Calculated properties

Au1 Pd1 Sn8 (C222, No. 21) by PET-MAD-S 1.6 (machine-learned potential) → VRH shear modulus G 19.01 GPa, polycrystalline Young's modulus (Hill) 51.04 GPa
Al4 Cu1 Pt1 (P4/mmm, No. 123), neutral Pt-on-Cu antisite defect (Pt_{Cu}), 24-atom cell by r2SCAN+rVV10 → average DOS within approximately ±0.4 eV of the Fermi level 0.346 states/eV per atom
FeCoNi (I4mm), (100) surface, 6.2 Å film by DFT-PBE → work function φ 4.34 eV
Br5 Cl3 Nb1 Ta1 (P1, No. 1) by r2SCANh (remark: doubtful: it includes the strain energy of another functional's geometry) → mixing energy relative to Nb2Br5Cl3 and Ta2Br5Cl3 in the Cm structure -3.892 meV atom⁻¹
Gd1 Ge2 Y1 (Amm2, No. 38) by DFT-PBEsol → magnetic moment per atom 1.79 μ_B/atom
Al6 Ni1 Pt3 Ru2 (Cm, No. 8) by WC (remark: doubtful: it includes the strain energy of another functional's geometry) → mixing energy relative to RuNi2Al3 and RuPt2Al3 in the Cmmm structure 6.331 meV atom⁻¹
Co4 Nb1 Ta1 (F-43m, No. 216), Mn replacing Co (Mn_{Co}), 1 in 16 by TPSS → average DOS within approximately ±0.4 eV of the Fermi level 1.431 states/eV per atom, spin polarization ratio near the Fermi energy -9.20 %, maximum local spin moment 1.861 Bohr magnetons
Pt8GeSi3 (P2/m), neutral Pt vacancy (next to 1 Ge, 6 Pt and 3 Si), 24-atom cell, from the pure elements by DFT-PBEsol → defect formation energy 1.69 eV
Ge1 N8 Si5 (I-4, No. 82), Bi replacing Si (Bi_{Si}) (site 1 of 2), 1 in 10 by DFT-PBEsol (remark: doubtful: the moment doesn't fit the electron count, so bands are partly filled on this k-mesh) → total magnetic moment per cell 0.874 Bohr magnetons, maximum local spin moment 0.122 Bohr magnetons
KMo2AgC2 (P-6m2), Pt substituting for Ag, 1 in 4 by RPBE → average DOS within approximately ±0.4 eV of the Fermi level 0.665 states/eV per atom
As1 In1 (P3m1, No. 156), neutral In self-interstitial (In_{i}), 36-atom cell by r2SCAN+D3(BJ) → calculated energy separation between the highest filled and lowest empty states 0.000 eV
PtAsCu6 (Fm-3m), Hg substituting for Pt, 1 in 4 by DFT-PBEsol (remark: doubtful: it includes the strain energy of another functional's geometry) → substitutional energy 1.31 eV
β-Cu2HgI4 (I-42m, No. 121) by DFT (LDA) → calculated direct gap Eg,dir 0.435 eV; vs experiment: Cu2HgI4 (I-42m): band gap = 1.96 eV (film, optical measurement)
Cd1 O6 Sn5 (Pmm2, No. 25), N replacing O (N_{O}) (site 2 of 4), 8.33% N by r2SCAN+D3(BJ) → lattice parameter along the a axis 3.686 angstrom, lattice parameter b 11.71 angstrom, lattice constant c 4.759 angstrom, doped-site bond distance d_avg, averaged over the 4 nearest neighbours 2.151 angstrom, per-atom volume change ΔV/V0 1.241 %
Na2 O1 S5 Ta2 (I4/mmm, No. 139) by SevenNet-l3i5 (machine-learned potential) (remark: doubtful: the cell and its end members may not have kept one structure) → mixing energy relative to NaTaO3 and NaTaS3 in the Pm-3m structure 18.81 meV atom⁻¹
VCoNiSi3 (R3m), Ta substituting for V, 1 in 4 by DFT-PBEsol → lattice parameter along the a axis 3.800 angstrom, lattice constant c 18.89 angstrom, doped-site bond distance d_avg, averaged over the 4 nearest neighbours 2.376 angstrom, per-atom volume change ΔV/V0 1.796 %